stibioclaudetite (SbAsO3): calculated and measured properties

### Volume
| source | value | notes |
|---|---|---|
| r2SCAN+rVV10 | 15.86 Å³/atom | calculated |
| PBE+D3(BJ) | 15.9 Å³/atom | calculated |
| MACE-MPA-0+D3(BJ) (machine-learned potential) | 16.46 Å³/atom | calculated |
| r2SCAN+D4 | 16.1 Å³/atom | calculated |
| rev-vdW-DF2 | 16.18 Å³/atom | calculated |
| HSE06+D3 | 15.5 Å³/atom | calculated |
| measured | 16.22 Å³/atom | diffraction |